crystal; space group; system; experiment; functional; cell volume per atom [Å³ per atom]
Li2TeI3Br3; Cm; -; -; rVV10; 31.7
YCoGa5; P4/mmm; -; -; DFT (LDA); 16.2
TaWS3Se; P3m1; -; -; SCAN+rVV10; 19.4
PtS; P42/mmc; at 6 GPa; PtS (P42/mmc) at ambient pressure: volume 18.36 Å³/atom (diffraction); PET-OMat-S (machine-learned potential); 18.1
SrBrCl; P4/nmm; periodic 1/1 multilayer; -; DFT (r2SCAN); 31.2
PtAu3; C2/m; -; -; hybrid DFT (HSE06); 16.9
Ni3Ga2Al; P-3m1; -; -; DFT (PBEsol); 11.8
Ba2AlO3Br; P4/nmm; -; -; DFT (PBEsol); 18.0